{"formula": "HfV3O8", "sg": "P-4m2", "xc": "MACE-MPA-0 (machine-learned potential)", "lowest optical phonon frequency at Γ (imaginary shown as negative) [cm-1]": -128.1}
{"formula": "Ni2Ag3", "sg": "P-3m1", "xc": "PBE", "volume [Å³/atom]": 16.4}
{"formula": "TaNb3N4", "sg": "#187", "case": "+0.75% uniaxial strain along [0001]", "xc": "PBEsol", "strain energy per atom [meV per atom]": 1.309, "axial stress under uniaxial loading (tensile positive) [GPa]": 5.658}
{"formula": "CuCo2S4", "sg": "#227", "xc": "r2SCAN", "lowest optical phonon frequency at Γ (imaginary shown as negative) [cm-1]": 139.7}
{"formula": "Hf2ZrTiN4", "sg": "Cm", "case": "+1.6% biaxial strain in the (001) plane, other dimensions held", "xc": "PET-OMat-S (machine-learned potential)", "strain energy per atom [meV per atom]": 10.05, "average in-plane stress (tensile positive) [GPa]": 8.585}
{"formula": "WCrO6", "case": "sheet, on the lattice of WMoO6", "xc": "PBEsol", "remark": "doubtful", "E_vac − EF [eV]": 7.35}
{"formula": "Ru3IrO8", "sg": "#12", "xc": "BLYP", "density of states within about 0.4 eV of the Fermi energy [states/eV per atom]": 0.597}
{"formula": "costibite CoSbS", "case": "at 2.5 GPa", "xc": "LDA", "density of states within about 0.2 eV of the Fermi energy [states/eV per atom]": 0.173}
{"formula": "Hf2N2O", "sg": "Cm", "case": "+2.25% shear strain between [010] and [100]", "xc": "PBEsol", "reciprocal of the direction-averaged inverse hole effective mass [m0]": 1.271, "strain energy per atom [meV per atom]": 2.683, "shearing stress [GPa]": 3.283}
{"formula": "W2MoSi6", "sg": "C222", "case": "+2% biaxial strain in the (001) plane", "xc": "HSE06", "theoretical band gap [eV]": 0.29}
{"formula": "wurtzite SiC", "case": "-0.5% uniaxial strain along [11-20]", "xc": "PBEsol", "theoretical min. direct gap [eV]": 3.861, "experiment": "unstrained SiC (3C, F-43m): smallest direct gap = 6.0 eV (298 K)"}
{"formula": "Pb2NbRuO6", "sg": "P4/mmm", "case": "-2.25% biaxial strain in the (001) plane, other dimensions held", "xc": "PBE", "average distance from each atom to its closest neighbor [Å]": 2.120, "shortest Ru nearest-neighbour distance [Å]": 1.981, "longest Ru bond length in the first coordination shell [Å]": 2.032}
{"formula": "InSe", "case": "sheet, +1% biaxial strain in its plane", "xc": "PBE0@PBE", "ionization energy [eV]": 6.70}
{"formula": "Ba4Cu2O3Se3", "sg": "#8", "case": "on the lattice of Ba4Cu2O3S3", "xc": "PBE", "theoretical min. direct gap [eV]": 0.512}
{"formula": "Ca3AsSb", "sg": "Pmm2", "xc": "GW (G0W0 from PBE)", "theoretical min. direct gap [eV]": 1.592}
{"formula": "zinc-blende ZnTe", "case": "-1.6% uniaxial strain along [001]", "xc": "PET-OMAD-S (machine-learned potential)", "volume [Å³/atom]": 27.9, "experiment": "unstrained ZnTe (F-43m): volume = 28.22 Å³/atom (diffraction)"}
{"formula": "Al2AsSb", "sg": "#160", "xc": "HSE06@PBE", "theoretical min. direct gap [eV]": 0.947}
{"formula": "SiGe", "sg": "#8", "case": "-2% biaxial strain in the (010) plane", "xc": "GFN1-xTB (tight binding)", "strain energy per atom [meV per atom]": 8.783, "average in-plane stress (tensile positive) [GPa]": -3.054}
{"formula": "In2CoSn", "sg": "#156", "xc": "PBE", "formation energy [eV/atom]": 0.18}
{"formula": "Na2HCl", "sg": "R-3m", "case": "-2.4% biaxial strain in the (0001) plane", "xc": "PBEsol+D3(BJ)", "strain energy per atom [meV per atom]": 3.631, "average in-plane stress (tensile positive) [GPa]": -1.440}
{"formula": "LiGaO2", "sg": "#160", "xc": "MS2", "theoretical min. direct gap [eV]": 1.154, "experiment": "LiGaO2 (Pna21): band gap = 5.2 eV"}
{"formula": "KYS2", "sg": "#166", "case": "+3% biaxial strain in the (0001) plane", "xc": "PBE", "cell length a [Å]": 4.174, "c-axis lattice parameter [Å]": 21.67, "D_calc [g/cm^3]": 2.927, "average distance from each atom to its closest neighbor [Å]": 2.916, "shortest S nearest-neighbour distance [Å]": 2.805, "longest S bond length in the first coordination shell [Å]": 2.805, "experiment": "unstrained KYS2 (α-NaFeO2 type, R-3m): a = 4.022 Å (X-ray diffraction)"}
{"formula": "ScB5N6", "sg": "#187", "xc": "PBE+D3(BJ)", "D_calc [g/cm^3]": 2.497, "average distance from each atom to its closest neighbor [Å]": 1.586, "cell length a [Å]": 2.747, "c-axis lattice parameter [Å]": 18.63, "average nearest-neighbor distance at the 3-coordinate Sc site [Å]": 1.586}
{"formula": "nevskite (BiSe)", "case": "-1.5% biaxial strain in the (0001) plane", "xc": "PBE+D3(BJ)", "theoretical band gap [eV]": 0.00}
{"formula": "InGa3Se2S2", "sg": "P3m1", "case": "+1.5% uniaxial strain along [1-100]", "xc": "PBE+D3(BJ)", "cell length a [Å]": 3.789, "c-axis lattice parameter [Å]": 15.86, "D_calc [g/cm^3]": 4.643, "average distance from each atom to its closest neighbor [Å]": 2.458, "shortest In nearest-neighbour distance [Å]": 2.508, "longest In bond length in the first coordination shell [Å]": 2.623}
{"formula": "Al2SeS", "sg": "#187", "xc": "PBE+D3(BJ)", "formation energy [eV/atom]": -0.78}
{"formula": "ZrTiSn2S8", "case": "sheet, +3% biaxial strain in its plane", "xc": "PBE", "strain energy per atom [meV per atom]": 15.53, "mean normal membrane stress (tension positive) [N/m]": 2.051}
{"formula": "Ga3P2N", "sg": "Cc", "case": "+2% uniaxial strain along [100]", "xc": "PET-MAD-S 1.6 (machine-learned potential)", "strain energy per atom [meV per atom]": 3.675, "axial stress under uniaxial loading (tensile positive) [GPa]": 3.436}
{"formula": "cubic PbTiO3", "sg": "#221", "xc": "HSE06", "theoretical min. direct gap [eV]": 2.771}
{"formula": "Mg2Cd2SeTe3", "sg": "Cm", "case": "+1.6% uniaxial strain along [001]", "xc": "LAK", "theoretical min. direct gap [eV]": 1.894}
{"formula": "defect chalcopyrite CdGa2Se4", "case": "-1.5% biaxial strain in the (001) plane, other dimensions held", "xc": "revTPSS", "conduction-band effective mass [m0]": 0.15, "experiment": "unstrained CdGa2Se4 (I-4): electron mass = 0.14 m_e (single crystal, 13 K, analysis of measured exciton spectra)"}
{"formula": "MgCu2TiTe4", "sg": "#82", "xc": "PET-MAD-S 1.6 (machine-learned potential)", "incompressibility [GPa]": 50}